First-principles data

Calculations on monoclinic TiZrSiGe [Pm, No. 6] with GGA-PBE (remark: doubtful: it includes the strain energy of another functional's geometry) yield an energy of formation of -0.7 eV/atom.
Calculations on rhombohedral ScLiTe2 [R-3m, No. 166] with GGA-PBEsol yield an energy of formation of -1.2 eV/atom.
With PET-OMAD-S (machine-learned potential), we obtain for cubic ordered ZnTe0.75Se0.25 [P-43m, No. 215] an energy of formation of -0.5 eV/atom.
With DFT-LDA, we obtain for orthorhombic Sn2HfPb3O9 [Cmmm, No. 65] an energy of formation of -2.1 eV/atom.
Calculations on orthorhombic ordered Sn0.25Ge0.125Si0.625 [Cmm2, No. 35] with WC (remark: doubtful: it includes the strain energy of another functional's geometry) yield an energy of formation of 0.1 eV/atom.
Calculations on rhombohedral HfSiO4 [R-3m, No. 166] with SevenNet-l3i5+D3(BJ) (machine-learned potential) yield an energy of formation of -2.9 eV/atom. Experiment gives HfSiO4 (I41/amd) a formation enthalpy of -2050 kJ/mol (powder, 298 K, drop solution calorimetry).
With r2SCAN+rVV10, we obtain for trigonal CrMoW2N4 [P-3m1, No. 164] (remark: doubtful: it includes the strain energy of another functional's geometry) an energy of formation of -0.5 eV/atom.
With PET-OMAD-S+D3(BJ) (machine-learned potential), we obtain for hexagonal ordered In0.5Ga0.5S [P-6m2, No. 187] an energy of formation of -0.6 eV/atom.
With WC, we obtain for orthorhombic SnPbF4 [C222_1, No. 20] (started as C2221 (form 1)) (remark: doubtful: it includes the strain energy of another functional's geometry) an energy of formation of -2.2 eV/atom.
Calculations on rhombohedral LiBS2 [R3m, No. 160] with GGA-PBE yield an energy of formation of -0.5 eV/atom.
With SevenNet-l3i5 (machine-learned potential), we obtain for RuFeS4 [P2/m] an energy of formation of -0.5 eV/atom.
With DFT-LDA, we obtain for Cd2Zn2S3Se [P3m1] (remark: doubtful: it includes the strain energy of another functional's geometry) an energy of formation of -0.7 eV/atom.